With DFT (LDA), we obtain for monoclinic Y3GaSc6N10 (Pm, No. 6) a theoretical E_gap of 0.22 eV.
With DFT-HSE06, we obtain for a 2D sheet of orthorhombic antimony selenide (Pnma, No. 62) (2L) (remark: doubtful: the step to a band edge, which was taken from another method's bands, may not hold here) a theoretical E_gap of 1.22 eV. Experiment gives bulk Sb2Se3 (orthorhombic, Pnma) a band gap of 1.2 eV.
Calculations on a (110)-oriented film of lithium (thickness ≈ 10 Å, Pb substituted for the outermost Li) with DFT-PBE yield a theoretical E_gap of 0.00 eV.
Calculations on alpha-gallium oxide (R-3c, No. 167) with HSE03 yield a theoretical E_gap of 4.25 eV. Experiment gives it a band gap of 5.1 eV (α, corundum).
Calculations on orthorhombic V3MoO8 (Immm, No. 71) with WC yield a theoretical E_gap of 0.00 eV.
With PBE0@PBE, we obtain for rhombohedral NaLiTa2O6 (R3, No. 146) a theoretical E_gap of 7.16 eV.
Calculations on the (1 0 0) face of monoclinic Mg5Se2Te3 (C2/m, No. 12) (film thickness 13.7 Å) with PBE0@PBE yield a theoretical E_gap of 2.64 eV.
Calculations on the (11-20) face of trigonal HgSiN2 (P3m1, No. 156) (film thickness 4.7 Å) with DFT-PBE (remark: doubtful: the cells may differ in a second way, such as a distortion that only some of them made, so their differences needn't come from the stated change) yield a theoretical E_gap of 0.50 eV.
With DFT (LDA), we obtain for the (1 0 0) face of tetragonal zirconia (film thickness 3.6 Å) a theoretical E_gap of 3.46 eV. When bulk ZrO2 (tetragonal, P42/nmc) is measured, the band gap is 5.8 eV.
With HSE06@PBE, we obtain for orthorhombic Li4C2PN3 (Amm2, No. 38) a theoretical E_gap of 2.97 eV.
With DFT-r2SCAN, we obtain for rhombohedral ScZnInO4 (R3m, No. 160) a theoretical E_gap of 2.35 eV.
Calculations on the (100) surface of SrAgNiAs2 (I-4m2) (4.3 Å film) with DFT-PBEsol yield a theoretical E_gap of 0.00 eV.
With DFT (LDA), we obtain for monoclinic CdAl5 (P2/m, No. 10) a theoretical E_gap of 0.00 eV.
Calculations on the (11-20) face of CuPt-ordered In2PAs (R3m, No. 160) (film thickness 8.5 Å) with SCAN yield a theoretical E_gap of 1.30 eV.
With DFT-PBE, we obtain for rhombohedral Ag6BiSbSe6 (R3, No. 146) a theoretical E_gap of 0.70 eV.
With HSE06@PBE, we obtain for monoclinic InGa2AlO6 (Cm, No. 8) a theoretical E_gap of 3.98 eV.
With DFT-PBE, we obtain for a 2D sheet of monoclinic W3S5Se (Cm, No. 8) (thickness 1 layer) a theoretical E_gap of 1.82 eV.
With HSE06@PBE, we obtain for a 2D sheet of rhombohedral gallium(II) sulfide (R3m, No. 160) (thickness 1 layer) a theoretical E_gap of 3.34 eV. In the lab, GaS (3-layer polytype, R3m) shows a band gap of 2.53 eV (nanostructure, optical).
With DFT-PBE, we obtain for rhombohedral bismuth oxide (R-3c, No. 167) a theoretical E_gap of 2.07 eV. In the lab, Bi2O3 (δ) shows a band gap of 2.75 eV (indirect).
With PBE0@PBE, we obtain for the (1 0 0) face of orthorhombic Zn3S2Se (Imm2, No. 44) (film thickness 5.8 Å) a theoretical E_gap of 4.07 eV.
Calculations on the (0 1 0) face of orthorhombic GeSiO4 (Cmmm, No. 65) (film thickness 12.4 Å) with HSEsol yield a theoretical E_gap of 3.73 eV.
With GW (G0W0@PBE), we obtain for orthorhombic calcium bromide a theoretical E_gap of 6.84 eV.
With HSE06+D3(BJ)-ATM, we obtain for tetragonal lanthanum oxychloride a theoretical E_gap of 5.70 eV.
With DFT-HSE06, we obtain for tetragonal potassium tetrabromopalladate(II) (P4/mmm, No. 123) a theoretical E_gap of 2.61 eV. Experiment gives it an optical gap of 1.82 eV (single crystal, 8 K, optical absorption).
Calculations on the (11-20) surface of ferroelectric LiNbO3 (R3c) (7.8 Å film) with HSE06@PBE yield a theoretical E_gap of 4.92 eV. As measured, bulk LiNbO3 (R3c) has an optical gap of 3.8 eV (optical absorption).
Calculations on the (1 1 0) face of cubic zinc telluride (film thickness 8.7 Å) with DFT-HSE06 yield a theoretical E_gap of 2.60 eV. When bulk ZnTe (zinc blende, F-43m) is measured, the band gap is 2.25 eV.
With PBE0@PBE, we obtain for the (0 1 0) face of monoclinic Ga2AlP2As (Cm, No. 8) (film thickness 7.8 Å) a theoretical E_gap of 2.56 eV.
With HSE06@PBE, we obtain for a 2D sheet of monoclinic W2S3Se (Pm, No. 6) (thickness 1 layer) a theoretical E_gap of 2.30 eV.
Calculations on a (11-20)-oriented film of AlBN2 (around 9 Å thick, {110} surface in the parent cubic setting) with DFT-PBE yield a theoretical E_gap of 2.47 eV.
Calculations on cubic Cd4Se3S (P-43m, No. 215) with DFT-HSE06 yield a theoretical E_gap of 1.72 eV.
Calculations on monoclinic CdMg4Te5 (Cm, No. 8) with GLLB-SC yield a theoretical E_gap of 2.97 eV.
Calculations on the (0001) face of C40 chromium disilicide (P6222, No. 180) (film thickness 8.4 Å) with DFT-r2SCAN yield a theoretical E_gap of 0.00 eV. As measured, bulk CrSi2 (hexagonal C40, P6222) has a band gap of 0.4 eV (quoted from earlier experiments).